Computed values

r2SCAN+rVV10 gives TiNiSb (10-13) (No. 186) (without spin polarization) a surface energy of 1.61 J/m2.
r2SCAN+rVV10 gives ZnSb2O4 (P42/mbc) a density of 5.82 g/cm³, an energy above competing phases of -10 meV/atom and a cohesive energy of 4.19 eV/atom.
r2SCAN, from the optical spectrum gives Ca3La2C10 (No. 71) a plasma energy of the free electrons of 3.77 eV.
r2SCAN+U predicts that CuGeO3 (No. 148) has a free path beyond which half of the heat is carried at 300 K by the Boltzmann equation in r2SCAN+U of 39.6 nm and a share of the heat-carrying phonons' scattering that is by four-phonon collisions at 300 K by the Boltzmann equation in r2SCAN+U of 28.3 %.
PBEsol predicts that WNiB (No. 63) has an energy of formation of -0.34 eV/atom.
r2SCAN predicts that Cu7Be6 (001) (No. 139) has a surface energy of 1.74 J/m2.
As measured, MnCr2O4 (Fd-3m) has a band gap of 2.5 eV (single crystal, 10 K, optical conductivity onset from reflectivity). r2SCAN+U gives MnCr2O4 (No. 227) a theoretical least direct gap of 2.93 eV.
r2SCAN gives NdHf3S6 (001) (No. 141) a surface energy of 0.54 J/m2.
r2SCAN+rVV10 predicts that Sc2Ni2SnTe (No. 115) has an energy of formation of -0.88 eV/atom.
r2SCAN+U gives VO(PO4) (No. 85) a net moment of 0.00 μB/atom.
r2SCAN gives Mg2VN3 (No. 12) a net moment of 0.00 μB/atom.
r2SCAN+U gives Ti6O11 (P1) a shear modulus of 91 GPa and a Young's modulus of 236 GPa.